First-principles data

Within MACE-MPA-0 (machine-learned potential), Hf2ZrSnO8 (space group Pmm2) (remark: without LO-TO splitting) is found to have a top zone-centre optical mode of 657 1/cm.
Within SevenNet-0 (machine-learned potential), NbP (space group I41md) (biaxially strained by +1.5% in the (110) plane) (remark: without LO-TO splitting) is found to have a top zone-centre optical mode of 303 1/cm. Experiment gives unstrained NbP (non-centrosymmetric body-centred tetragonal (NbAs type), I41md) a highest zone-centre phonon of 389.2 cm⁻¹ (single crystal, 300 K, polarized micro-Raman).